When Mg2Zn3S4Se (I-4m2) is calculated with HSE06, the calculated E_g (direct) is 3.595 eV. We ran rMGGAC on AgC2N3 (Pnma) (at 8 GPa) and found that its calculated E_g (direct) is 3.557 eV. We ran evGW0@r2SCAN on RbPbBi (P63mc) (+2% biaxial strain in the (11-20) plane) and found that its calculated E_g (direct) is 0.553 eV. We ran TASK on C9H6FNO3Te (P-1) and found that its calculated E_g (direct) is 2.482 eV. When AlSnSb (P-3m1) (on the lattice of AlGeSb) is calculated with HSE06, the calculated E_g (direct) is 1.541 eV. We ran TASK on C4H10Se (P1) (+1.5% biaxial strain in the (010) plane) and found that its calculated E_g (direct) is 5.080 eV. When monoclinic Ga2S3 (+3.38% shear strain between [001] and [010]) is calculated with r2SCAN, the calculated E_g (direct) is 2.310 eV. As measured, unstrained Ga2S3 (Cc) has a band gap of 2.8 eV. When BaNb2O6 (Pmma) (-1.6% biaxial strain in the (010) plane) is calculated with r2SCAN, the calculated E_g (direct) is 2.890 eV. Experimentally, unstrained BaNb2O6 (C2221) has a band gap of 3.84 eV (powder, diffuse reflectance).